Task: estimate the HSE12 result for C2H3P (Cmc2_1).
Answer: computed energy gap 5.00 eV

Q: What does HSE06 give for Hg2LiSe4Tl (I-42m)?
A: The computed energy gap is 0.86 eV.

Task: estimate the PBEsol result for AgAuLa6O12 (C2/m) (-3% biaxial strain in the (001) plane).
Answer: computed energy gap 1.31 eV

Measurements on N2 (Pa-3) find an optical gap of 8.5 eV (film, 6 K, VUV absorption).
Q: What does LAK give for N (nitrogen) (Immm)?
A: The computed energy gap is 7.94 eV.

Q: What does ωB97X give for PdGeS3 (C2/m)?
A: The computed energy gap is 7.09 eV.

Q: What does r2SCAN give for Sc4Fe (I4/m)?
A: The computed energy gap is 0.00 eV.

Task: estimate the WC result for ordered CdTe0.5S0.25Se0.25 (Cm).
Answer: computed energy gap 0.37 eV

Q: What does HSE06 give for AgSr5 (P4/mmm) (-1% biaxial strain in the (100) plane)?
A: The computed energy gap is 0.00 eV.

Experimentally, Zn2Zr (Fd-3m) has a band gap of 0 eV (a metal, no gap).
Task: estimate the MS2 result for C15 Zn2Zr.
Answer: computed energy gap 0.00 eV

Task: estimate the r2SCAN+rVV10 result for CoGeNi3Si3 (R3) (-3% biaxial strain in the (0001) plane).
Answer: computed energy gap 0.00 eV

Q: What does HSE06 give for Sc2SeTe2 (R3m) (+1.2% biaxial strain in the (0001) plane)?
A: The computed energy gap is 1.18 eV.

Task: estimate the PBEsol result for MnPd4Zr3 (P4/mmm) (on the lattice of Ti3MnPd4).
Answer: computed energy gap 0.00 eV